Simulation summary

At the GGA-PBEsol level, monoclinic Ni₃Cu₇ in C2/m shows a density of states within about 0.2 eV of the Fermi energy of 0.622 states/eV per atom.
At the HSE level, a tetragonal Hf₅Zn₃(110) slab in P4/mmm (6.8 Å film) shows a density of states within about 0.2 eV of the Fermi energy of 0.590 states/eV per atom.
According to r²SCAN, a rhombohedral PtAg₂Cu₄(112̄0) slab in R3m (5.4 Å film) has a density of states within about 0.2 eV of the Fermi energy of 0.365 states/eV per atom.
At the HISS+SOC level, a rhombohedral SnSb₃(101̄1) slab in R3̄m (12.3 Å film) (remark: doubtful) shows a density of states within about 0.2 eV of the Fermi energy of 0.285 states/eV per atom.
According to r²SCAN, hexagonal Mn₃Ge in P6₃/mmc has a density of states within about 0.2 eV of the Fermi energy of 0.793 states/eV per atom, a spin polarisation near the Fermi level of -21.79 % and a highest spin magnetic moment among all atomic sites of 1.906 Bohr magnetons. As measured, Mn3Ge (P63/mmc) has an ordered moment of 2.5 μB (for Mn, roughly, at 100 K, by neutron diffraction, on a powder).
According to optB88-vdW, a (10-10) film of Ti3Nb3GeSi2 (about 12 Å thick (on the ordered crystal's own axes)) has a density of states within about 0.2 eV of the Fermi energy of 0.871 states/eV per atom.
According to DFT-LDA, a cubic PtPS(110) slab in P2₁3 (8.2 Å film) has a density of states within about 0.2 eV of the Fermi energy of 0.332 states/eV per atom.
According to GGA-PBEsol, an orthorhombic MgRhIn₂(001) slab in Cmcm (16.8 Å film) has a density of states within about 0.2 eV of the Fermi energy of 0.473 states/eV per atom.
At the GGA-PBEsol level, the (11-20) surface of Mg4PtSi2 in R-3m (4.4 Å film) shows a density of states within about 0.2 eV of the Fermi energy of 0.476 states/eV per atom.
At the HSE level, the (001) surface of RhPt2Cu8 in C2/m (11.1 Å film) shows a density of states within about 0.2 eV of the Fermi energy of 0.227 states/eV per atom.
At the N12 level, a tetragonal Hf₃In₄(100) slab in P4/mbm (15.2 Å film) shows a density of states within about 0.2 eV of the Fermi energy of 0.994 states/eV per atom.
According to GGA-PBEsol, a tetragonal Ag₃Cu₂(101) slab in P4/mmm (11.1 Å film) has a density of states within about 0.2 eV of the Fermi energy of 0.291 states/eV per atom.